Calculated properties

| compound | space group | experiment | method | result |
|---|---|---|---|---|
| wolframite-type NiMoO4 | P2/c | band gap 1.7 eV (polycrystal, 295 K, optical reflectance edge) | hybrid DFT (HSE06) | computed smallest direct gap 3.50 eV; D_calc 5.73 g cm⁻³; energy above the lowest-energy combination of other phases 27 meV per atom |
| BaSrMg2Ta2N6 | Amm2 | - | hybrid DFT (HSE06) | computed smallest direct gap 2.89 eV |
| Ga5O7 | Pc | - | hybrid DFT (HSE06) | computed smallest direct gap 3.73 eV; computed band gap including spin-orbit coupling 3.73 eV |
| CaSc2O4 | Pnma | - | DFT (r2SCAN) | computed smallest direct gap 4.03 eV |